{"compound": "tetragonal STO", "space_group": "I4/mcm", "system": "neutral H interstitial defect, calculated in a cell of 40 atoms", "method": "PBEsol+U", "remark": "doubtful", "net spin moment of the cell [μB]": 0.002, "largest spin moment on one atom [μB]": 0.001}
{"compound": "NiCa₄O₆", "space_group": "R3̄c", "system": "Sc-on-Ca substitution (8-fold site), 12.5% Sc-doped", "method": "r2SCAN", "computed gap between filled and empty levels [eV]": 0.618}
{"compound": "ZnCdMg₆S₈", "space_group": "P4/mmm", "system": "Bi-on-S substitution (next to 6 Mg), 1/16 substitution", "method": "r2SCAN", "lattice constant a [Å]": 5.303, "lattice constant c [Å]": 10.58, "mean distance from the doped site to its 6 nearest neighbours [Å]": 2.809, "change in volume per atom [%]": 4.209}
{"compound": "CrLaS₃", "space_group": "Pnma", "system": "Sb-on-S substitution (next to 2 Cr), 1/24 substitution", "method": "WC", "remark": "doubtful: the moment doesn't fit the electron count, so bands are partly filled on this k-mesh", "net spin moment of the cell [μB]": 24.75, "largest spin moment on one atom [μB]": 3.078}
{"compound": "AlGa₃As₂Sb₂", "space_group": "Amm2", "system": "Ge-on-As substitution (next to 2 Al and 2 Ga), 12.5% Ge-doped", "method": "r2SCAN", "computed widest gap near the Fermi level [eV]": 0.291, "computed gap between filled and empty levels [eV]": 0.000}
{"compound": "Te4O9", "space_group": "R-3", "system": "Pt substituting for Te (6-fold site), 1 in 8", "method": "r2SCAN+rVV10", "net spin moment of the cell [μB]": 1.999, "largest spin moment on one atom [μB]": 0.551}
{"compound": "Ba₂SeTe (010) surface", "space_group": "Pmmn", "system": "thickness t = 13.5 Å", "method": "r2SCAN", "surface energy [J/m2]": 0.30}
{"compound": "Zr2TiTe6", "system": "neutral Te vacancy (next to 2 Ti and 1 Zr) in a sheet, 27-atom cell", "method": "r2SCAN+SOC", "density of states within about 0.4 eV of the Fermi level [states/eV per atom]": 0.476}
{"compound": "CoCl3", "space_group": "R-3", "system": "sheet, 3 layers", "method": "r2SCAN+rVV10", "electron affinity [eV]": 5.44}
{"compound": "TiV5W6", "space_group": "Immm", "system": "(001) surface, 6.5 Å film", "method": "r2SCAN", "density of states within about 0.2 eV of the Fermi level [states/eV per atom]": 1.072}
{"compound": "B₂NP (100) surface", "space_group": "Pmn2₁", "system": "thickness t = 10.0 Å", "method": "r2SCAN", "computed band gap [eV]": 1.54}
{"compound": "ilmenite-type calcium tin oxide", "system": "Ga-on-Sn substitution, 25% Ga-doped", "lab value": "undoped CaSnO3 (R-3): band gap = 4.4 eV (powder, optical absorption)", "method": "revTPSS", "computed widest gap near the Fermi level [eV]": 3.330, "computed gap between filled and empty levels [eV]": 0.000}
{"compound": "Mn3Fe3PtNi", "space_group": "P4mm", "method": "r2SCAN", "density of states within about 0.4 eV of the Fermi level [states/eV per atom]": 0.646, "spin polarisation near the Fermi level [%]": -55.31, "largest spin moment on one atom [μB]": 3.767}
{"compound": "NiScMg (001) surface", "space_group": "Cmcm", "system": "thickness t = 3.8 Å", "method": "mBEEF", "work function [eV]": 3.62}
{"compound": "BiPb₂ScO₆ (010) surface", "space_group": "P2₁/c", "system": "thickness t = 5.8 Å", "method": "r2SCAN", "surface energy [J/m2]": 0.72}
{"compound": "InZnCsCl₆", "space_group": "P312", "system": "neutral Cl vacancy, calculated in a cell of 27 atoms", "method": "PBEsol", "mean outward shift of the defect site's first shell of neighbours [Å]": 0.219, "largest shift of a host atom [Å]": 0.925}
{"compound": "CoIn5", "space_group": "I4/mcm", "method": "PBEsol+DMFT", "largest lasting moment of a d shell in the paramagnet [μB]": 0.237, "largest instantaneous moment of a d shell [μB]": 1.439, "mass enhancement of the quasiparticles": 1.230}
{"compound": "SiGeO₄", "space_group": "C222₁", "method": "LAK", "remark": "doubtful: it includes the strain energy of another functional's geometry", "energy of mixing from SiO2 and GeO2 in the P212121 structure [meV/atom]": 15.93}
{"compound": "PdK₄P₂S₈", "space_group": "P1̄", "system": "N-on-S substitution (site 4 of 4), 1/16 substitution", "method": "PBEsol+SOC", "net spin moment of the cell [μB]": 0.999, "largest spin moment on one atom [μB]": 0.376, "largest orbital moment on one atom, in size [μB]": 0.026}
{"compound": "SrNaAs (110) surface", "space_group": "F4̄3m", "system": "thickness t = 7.6 Å", "method": "HISS+SOC", "computed smallest direct gap [eV]": 1.449}
{"compound": "Ti₂CAs (112̄0) surface", "space_group": "R3̄m", "system": "thickness t = 9.5 Å", "method": "PBEsol", "work function [eV]": 4.27}
{"compound": "Al₆CuNiPt₂", "space_group": "P3m1", "system": "Ge-on-Al substitution (next to 3 Cu and 3 Pt), 1/24 substitution", "method": "r2SCAN+SOC", "substitution energy [eV]": 1.52}
{"compound": "C49-titanium disilicide", "method": "HSE06", "density of states within about 0.4 eV of the Fermi level [states/eV per atom]": 0.213}
{"compound": "Rh₉Nb₂Sc", "space_group": "P4/mmm", "system": "neutral Nb on the Sc site, calculated in a cell of 48 atoms", "method": "r2SCAN+SOC", "density of states within about 0.4 eV of the Fermi level [states/eV per atom]": 0.692}